DFT results

## FeGe (iron germanide) in Immm
r2SCAN results
energy above the convex hull of competing phases: 48 meV/atom
D(EF): 0.43 per eV per atom

## B2 cobalt aluminide in Pm-3m
PBEsol results
calculated VBM–CBM gap: 0.0 eV
experimental value: band gap 0 eV (metallic, no gap)

## Ti3Zn2N2 in P-3m1, (01-11) surface
r2SCAN results
surface energy: 1.4 J/m^2

## NaTiSe4 in P21/c, (1 1 0) surface
RPBE results
remark: relaxed again to a b axis 8% longer than its try's
E_ads(H) from RPBE: 0.33 eV

## Sr2Th3Ge3C in P63/mcm, (10-12) surface
r2SCAN results
E_vac − EF: 3.0 eV

## ZnTi4Se8I in R3m
r2SCAN+rVV10, harmonic results
r2SCAN wavenumber of the lowest Γ-point optical phonon (negative when imaginary): 18 cm^-1
r2SCAN maximum zone-center phonon frequency without the nonanalytic correction: 326 cm^-1
lowest r2SCAN phonon frequency at zone-boundary points q = G/2 (negative if imaginary): 7 cm^-1
wavenumber of the largest imaginary mode at the r²SCAN level (written as negative, 0 if absent): 0 cm^-1
maximum phonon frequency (r2SCAN): 329 cm^-1
⟨ωph⟩ (r2SCAN): 150 cm^-1

## Sc3Zr7Mo2N12 in C2/m
r2SCAN results
magnetic moment per atom: 0.0 Bohr magnetons per atom

## GaAsO4 (gallium arsenate) in Imma
HSE06 results
calculated VBM–CBM gap: 3.7 eV

## NaAs in P21/c
r2SCAN+rVV10 results
incompressibility: 30 GPa

## ScMg3 in I-43m, hydrogen at an interstitial site
r2SCAN results
remark: in a cell of 16 atoms
binding energy for single-H insertion: 1.10 eV
lattice volume expansion due to a single hydrogen interstitial: 1.2 Å^3

## Sr2Ca3As3 in P63/mcm
r2SCAN+rVV10 results
remark: the magnetic order is undecided
largest atomic magnetic moment: 0.06 Bohr magnetons
magnetisation μ0M: 0.05 T
modulus of the electron spin polarization P(EF): 4 %

## ScTe2 in P-3m1, (0001) surface
r2SCAN+D4 results
E_vac − EF: 6.0 eV

## MgCo2Ge in Fm-3m
r2SCAN results
magnetic moment per atom: 0.0 Bohr magnetons per atom

## AlRhF6 in Imma
r2SCAN results
shear modulus: 43 GPa
tensile modulus: 105 GPa

## NbPd2Pt in Pmn21
r2SCAN results
volume per atom: 15 Å^3/atom

## CuSbAs2 in I-42d
HSE06+D3 results
formation energy: 0.1 eV/atom

## Cs3Na9(BO3)4 in Cm
r2SCAN results
incompressibility: 51 GPa

## Ni3Se8 in R-3
r2SCAN results
incompressibility: 62 GPa

## CsTiCl3 in C2/m
r2SCAN+U results
mass density: 3.27 g/cm3
energy above the convex hull of competing phases: -79 meV/atom

## purple plague (AuAl2)
PBEsol results
volume per atom: 18 Å^3/atom
experimental value: volume 18.00 Å³/atom (diffraction)

## IrO3 (iridium trioxide) in Pnna
r2SCAN results
remark: the magnetic order is undecided
magnetic moment per atom: 0.0 Bohr magnetons per atom

## In2PbP2 in P63/mmc, (0001) surface
r2SCAN+rVV10 results
surface energy: 0.6 J/m^2

## Zn4TiGe2SiN8 in P1
r2SCAN results
magnetic moment per atom: 0.0 Bohr magnetons per atom

## BeS in Cc, (10-1) surface
r2SCAN results
surface energy: 0.8 J/m^2